Simulation summary

MoN (P63/mmc) was studied in DFT (r2SCAN), where its average volume per atom equals 10.0 Å³ per atom. Experimentally, MoN (P63mc) has a volume of 10.01 Å³/atom (diffraction).